Mg$_{2}$MnIBr$_{5}$ in Cm by HSE06 -> largest local spin magnetic moment μ$_{spin}$ 4.556 μ_B
TbC₃O₆H₃ in R3m, #160 by HSE06 -> largest local spin magnetic moment μ$_{spin}$ 5.940 μ_B; vs expt.: ordered moment = 8.86 μB (for Tb, 1.5 K, neutron powder diffraction in a 3 T field)
CaMnCl6 in C2, sheet, 2 layers by rVV10 -> largest local spin magnetic moment μ$_{spin}$ 2.793 μ_B
Sr$_{2}$NiO$_{3}$Cl, (100) film, ≈8 Å thick, Ni → V substitution at the outermost Ni sites by optPBE-vdW -> largest local spin magnetic moment μ$_{spin}$ 1.442 μ_B
iron diindium tetraselenide in I$\bar{4}$ by AM05 -> largest local spin magnetic moment μ$_{spin}$ 3.452 μ_B
trigonal potassium fluorogermanate, V$_\text{F}^{0}$ defect, 27-atom host supercell by PBEsol (remark: doubtful: differences from other cells or methods may come from unequal k-meshes, smearings or other settings) -> largest local spin magnetic moment μ$_{spin}$ 0.128 μ_B
VSe2, sheet by PBEsol+SOC -> largest local spin magnetic moment μ$_{spin}$ 0.980 μ_B, maximum magnitude of the site-projected orbital moment 0.003 μ_B
Gd$_{3}$CuO$_{6}$ in P$\bar{1}$ by HSE06 -> largest local spin magnetic moment μ$_{spin}$ 6.927 μ_B
Ba2LaRuO6 in P-1 by EV93 (remark: not the ground state) -> largest local spin magnetic moment μ$_{spin}$ 2.043 μ_B; vs expt.: ordered moment = 1.96 μB (powder, for Ru, neutron diffraction)
Zn$_{3}$Mo$_{2}$O$_{9}$ in P2$_{1}$/m, Re$_\text{Zn}$ defect (site 3 of 3), substitution level 1/6 by PBEsol (remark: doubtful: two programs disagree under PBEsol) -> largest local spin magnetic moment μ$_{spin}$ 0.489 μ_B
fergusonite LaNbO4 in C2/c, Mo substituting for La, 1 in 4 by r2SCAN (remark: doubtful: differences from other cells or methods may come from unequal k-meshes, smearings or other settings) -> largest local spin magnetic moment μ$_{spin}$ 1.627 μ_B
beta-Mn$_{3}$Al$_{9}$Si by PBEsol+SOC (remark: doubtful: the moment doesn't fit the electron count, so bands are partly filled on this k-mesh) -> largest local spin magnetic moment μ$_{spin}$ 1.164 μ_B, maximum magnitude of the site-projected orbital moment 0.019 μ_B
Ta$_{2}$VO$_{6}$ in P4$_{2}$/mnm, (100) facet, film thickness 4.8 Å by HSE06 (remark: not the ground state) -> largest local spin magnetic moment μ$_{spin}$ 2.563 μ_B
Cu2V2O7 in Fdd2, (010) surface, 15.2 Å film by HSE06 (remark: not the ground state) -> largest local spin magnetic moment μ$_{spin}$ 0.773 μ_B
FeAs$_{2}$O in Pmc2$_{1}$ by r2SCAN+rVV10 -> largest local spin magnetic moment μ$_{spin}$ 3.182 μ_B
Y$_{2}$VO$_{5}$ in C2/c by PBEsol -> largest local spin magnetic moment μ$_{spin}$ 0.694 μ_B
FeTi2O5 in Cmcm, (001) surface, 10.0 Å film by HISS -> largest local spin magnetic moment μ$_{spin}$ 3.510 μ_B
CuSO$_{3}$ in C2/m, F$_\text{O}$ defect (2-fold site), substitution level 1/18 by r2SCAN+D3(BJ) -> largest local spin magnetic moment μ$_{spin}$ 0.600 μ_B
NaMoF6 in Fm-3m, (001) surface, 8.3 Å film by optB88-vdW -> largest local spin magnetic moment μ$_{spin}$ 0.774 μ_B
HfVSnS6 in Cm by PBEsol -> largest local spin magnetic moment μ$_{spin}$ 1.217 μ_B
Bi2CuO4 in P4/ncc by r2SCAN+rVV10 (remark: not the ground state) -> largest local spin magnetic moment μ$_{spin}$ 0.631 μ_B; vs expt.: ordered moment = 0.63 μB (for Cu, very low temperature)
Sr3CaFe4O12 in P4/mmm, neutral O vacancy (site 2 of 3), 40-atom cell by HSE12s -> largest local spin magnetic moment μ$_{spin}$ 4.037 μ_B
PuOI in P4/nmm by PBEsol -> largest local spin magnetic moment μ$_{spin}$ 4.270 μ_B
Y$_{2}$MnSe$_{2}$S$_{2}$ in Imma by TASK -> largest local spin magnetic moment μ$_{spin}$ 4.508 μ_B
ZnN$_{2}$H$_{4}$Te in P2$_{1}$, V$_\text{H}^{0}$ defect (site 1 of 4), 32-atom host supercell by r2SCAN (remark: doubtful: the result may have an error that comes from the set-up or the analysis) -> largest local spin magnetic moment μ$_{spin}$ 0.233 μ_B
AgBSe$_{2}$ in P1, Sb$_\text{Se}$ defect (site 2 of 4), substitution level 1/16 by BEEF-vdW (remark: doubtful: differences from other cells or methods may come from unequal k-meshes, smearings or other settings) -> largest local spin magnetic moment μ$_{spin}$ 0.252 μ_B
vanadyl molybdate in P4/n by N12 -> largest local spin magnetic moment μ$_{spin}$ 0.882 μ_B; vs expt.: ordered moment = 0.41 μB (for V, 2 K, neutron powder diffraction)
Cs$_{2}$RbMnO$_{4}$ in Imm2 by HISS -> largest local spin magnetic moment μ$_{spin}$ 1.706 μ_B
Na$_{4}$MoN$_{2}$O$_{2}$ in P$\bar{1}$, F$_\text{O}$ defect (4-fold site), substitution level 1/8 by HSE06 (remark: doubtful: differences from other cells or methods may come from unequal k-meshes, smearings or other settings) -> largest local spin magnetic moment μ$_{spin}$ 0.342 μ_B
Sr$_{2}$CuGe$_{2}$O$_{7}$ in P$\bar{4}$2$_{1}$m by PBEsol -> largest local spin magnetic moment μ$_{spin}$ 0.615 μ_B
TiVO$_{4}$ in Pca2$_{1}$ by HISS -> largest local spin magnetic moment μ$_{spin}$ 0.837 μ_B
VB$_{2}$F$_{8}$ in C2/m by r2SCAN+D3(BJ) -> largest local spin magnetic moment μ$_{spin}$ 2.453 μ_B